First-principles data

Within hybrid DFT (HSE06), YAgIn₅ (P4/mmm) is found to have a calculated band gap of 0.00 eV. Within DFT (PBEsol), Ti₂Rh₂CoNi₃ (Fmmm) is found to have a formation energy from the elements of -0.52 eV/atom. Within hybrid DFT (HSE06), BaZn3Si (I4mm) is found to have a DOS within ~0.2 eV of EF of 0.340 states/eV per atom. Within DFT (PBEsol), ordered InP₀.₆Sb₀.₄ (Imm2) is found to have a Debye temperature ΘD from the average sound velocity of 243.5 K. NbCo2Cu (Fm-3m) (on the lattice of NbCo2Al) was studied in optB88-vdW, where its DOS within ~0.2 eV of EF equals 0.458 states/eV per atom, its average vF equals 3.178 10⁵ m/s and its largest single-site spin moment (m_max) equals 0.000 Bohr magnetons. ordered GaSb₀.₂As₀.₈ (I4̄) was studied in DFT-LDA, where its aggregate shear-wave velocity VS equals 2.799 km/s and its Debye temperature ΘD from the average sound velocity equals 323.9 K. Within DFT (r2SCAN), SnGeSi6 (Pmm2) is found to have a frequency of the lowest Γ-point optical mode (negative values denote imaginary frequencies) of 77.28 cm-1. Within PET-OMat-S (machine-learned potential), HfTaPt₄ (Pmmm) is found to have a mean atomic volume of 16.9 Å^3/atom. Within DFT (PBEsol), Y₃ScAg₄ (Im3̄m) is found to have a mean atomic volume of 22.1 Å^3/atom. CuC₂NH₂Br (P1̄) (+2.4% biaxial (010) strain at constant perpendicular cell length) was studied in rVV10, where its frequency of the lowest Γ-point optical mode (negative values denote imaginary frequencies) equals 22.32 cm-1. Mg₃Hf₃Ir₃InGa₂ (Imm2) was studied in PET-OMAD-S (machine-learned potential), where its polycrystalline shear modulus in the Voigt-Reuss-Hill approximation equals 39.79 GPa, its Young's modulus E in the Hill approximation equals 109.3 GPa, its maximum phonon frequency at Γ (simulation cell) equals 321.9 cm-1, its mixing enthalpy with respect to F4̄3m MgHfIrIn and F4̄3m MgHfIrGa equals 1.826 meV/atom, its Poisson's ratio (Hill) equals 0.373 and its isotropic aggregate VP equals 4.047 km/s. Within DFT-LDA, SrRu₂BGe₂ (P4/mmm) is found to have a calculated band gap of 0.00 eV. MgZr₂In (Fm3̄m) was studied in DFT-LDA, where its DOS within ~0.2 eV of EF equals 0.981 states/eV per atom and its average vF equals 2.610 10⁵ m/s. AgCNS (C2/c) (+3% shear strain between [010] and [100]) was studied in DD-RSH-CAM, where its calculated band gap equals 4.47 eV. Measurements on AgCNS (C2/c) find a band gap of 3.4 eV (powder, nanostructure, diffuse reflectance). Within r2SCAN+D3(BJ)-ATM, BiAsS₃ (Pmn2₁) (remark: doubtful) is found to have a hole effective mass (harmonic mean over directions) of 0.922 m_e. Within AM05, Cs2NaCdF6 (Fm-3m) (+3.6% biaxial strain in the (001) plane) is found to have a mean atomic volume of 18.6 Å^3/atom. Within hybrid DFT (HSE06), YAuTe₂ (R3̄m) is found to have a mean atomic volume of 37.4 Å^3/atom. Within rSCAN, PdAl₂ (P6̄2m) is found to have a DOS within ~0.2 eV of EF of 0.315 states/eV per atom. AgAlGeS4 (I-4) was studied in DFT (PBEsol), where its εs equals 9.2. YTiB₄ (Pmma) (2/2 superlattice) was studied in HSEsol, where its DOS within ~0.4 eV of EF equals 0.194 states/eV per atom. Within WC, BaMg₂PAs (P3m1) is found to have a mean atomic volume of 25.6 Å^3/atom. InAl₃SbAs₃ (Pm) was studied in PET-MAD-S 1.6 (machine-learned potential), where its formation energy from the elements equals -0.44 eV/atom. GaAlP2 (P-4m2) (at 4.5 GPa) was studied in DFT (r2SCAN), where its ΔV/V0 equals -4.467 %. A15 Fe (+2.4% biaxial strain parallel to (001)) was studied in hybrid DFT (HSE06), where its magnetization M equals 2.99 Bohr magnetons per atom. In experiments on unstrained Fe (Im-3m), the saturation moment per atom is 2.218 μB.